Computed values

According to N12, Ta2Ni (I4/mmm, no. 139) has a min. optical phonon freq. at Γ (imag. as negative) of 106.0 1/cm.
At the DFT (PBEsol) level, MgS (P42/mnm) shows a min. optical phonon freq. at Γ (imag. as negative) of 40.23 1/cm, an average κL at 300 K of 14.34 W/mK, a phonon thermal conductivity perpendicular to the c-axis at 300 K of 12.94 W/mK, a c-axis phonon thermal conductivity κph at T = 300 K of 17.15 W/mK and a mean κ_lat of the monoisotopic crystal at T = 300 K of 14.72 W/mK.
At the DFT (PBEsol) level, ScSe (P6_3/mmc, no. 194) shows an average volume per atom of 19.7 Å³ per atom. Experiment gives ScSe (Fm-3m) a volume of 20.09 Å³/atom (diffraction).
At the optPBE-vdW level, Ge2SiC (Pmm2, no. 25) (+1.5% (001) biaxial strain) (remark: doubtful: the k-mesh, or the interpolation on it, may be too coarse) shows an E(ε) − E(0) of 3.996 meV per atom and a direction-averaged in-plane stress σip (positive for tension) of 2.626 GPa.
According to DFT-LDA, Mg3AuZn2 (P4/mmm) has a mean density of states in a window of roughly ±0.2 eV centred on EF of 0.299 states/eV per atom.
According to DFT (r2SCAN), Na3VH6 (R-3, no. 148) (remark: doubtful: the run may have ended in a false, metastable or unconverged electronic or spin state) has a min. optical phonon freq. at Γ (imag. as negative) of -1526 1/cm.
According to PET-MAD-S 1.6 (machine-learned potential), Hf3MoW2N6 (R32) has an ω_max(Γ) of the simulation cell of 571.5 1/cm.
At the HISS+SOC level, PoSe2 (C2/m, no. 12) shows a computed E_gap of 0.18 eV.